[RPBE] NiZnGe (F-43m), compare: mixture: GGA-RPBE energy gap = 0.00 eV
[r2SCAN] LaZn (Pnma): E_form = -0.30 eV per atom; vs experimental value: LaZn (Pm-3m): formation enthalpy = -59.99 kJ/mol (powder, 298 K, solution calorimetry in liquid tin)
[r2SCAN+rVV10] BeNi2O5 (P3m1): calculated density = 4.70 g/cm^3, cohesion energy = 4.91 eV per atom
[r2SCAN+U+rVV10] FeInI4Br (P1): net magnetization = 0.00 μB/atom